Computed values

r2SCAN+rVV10 run on 1T-ZrSe2 finished: elastic constant (C11) = 118 GPa, elastic constant (C12) = 24.3 GPa, elastic constant (C13) = 9.0 GPa, elastic constant (C33) = 38.1 GPa, elastic constant (C44) = 11.4 GPa, elastic constant (C14) = -3.4 GPa
HSE06 hybrid DFT run on Cs2RbBi (P6_3/mmc, No. 194) finished: computed least direct gap = 0.58 eV, computed band gap with spin-orbit coupling = 0.09 eV, computed least direct gap with spin-orbit coupling = 0.09 eV
r2SCAN meta-GGA run on TaNbC (C2/m, No. 12) finished: states at the Fermi level = 0.23 per eV per atom
r2SCAN meta-GGA run on HfRhGe (Pnma, No. 62) (remark: metallic, and in good metals electrons carry most of the heat) finished: bulk over shear modulus = 2.15, longitudinal sound speed = 5.04 km/s, transverse sound speed = 2.70 km/s, mean sound speed = 3.01 km/s, Debye temperature = 354 K, minimum lattice thermal conductivity = 0.90 W/(m K); vs lab value: HfRhGe (P-62m): Debye temperature = 310 K (single crystal, calorimetric, low-temperature specific heat in 1 T)
r2SCAN+U+rVV10 run on KLiFe2Br8 (P-3, No. 147) finished: distance to the next valence band of its spin = 0.00 eV
HSE06 hybrid DFT run on Ba2FeTaO6 (Fm-3m, No. 225) finished: computed band gap = 3.44 eV
r2SCAN meta-GGA run on Rh2GaP (P21/c) finished: volume = 14.5 Å³ per atom
HSE06 hybrid DFT run on Sr2YAlCr2O7 (Ima2, No. 46) finished: computed band gap = 3.13 eV
r2SCAN meta-GGA run on Mg14AlBi (Amm2, No. 38) finished: absorption of a small sphere in water (400 to 700 nm) = 6.0 μm²/μm³, absorption of a small sphere in water (700 to 1350 nm) = 1.3 μm²/μm³
r2SCAN meta-GGA run on Ag2Al (Cm, No. 8) finished: mean Bader charge (Ag) = -0.45 e, mean Bader charge (Al) = 0.91 e
r2SCAN meta-GGA run on Zr2Mn3Ir (R-3m, No. 166) finished: mean Bader basin volume (Zr) = 14.8 Å³, mean Bader basin volume (Mn) = 14.7 Å³, mean Bader basin volume (Ir) = 24.2 Å³
r2SCAN meta-GGA run on Tm3B5O12 (Pmna, No. 53) finished: electron mass (along b) = 1.3 m_e, electron mass (along a) = 1.3 m_e, electron mass (along c) = 1.6 m_e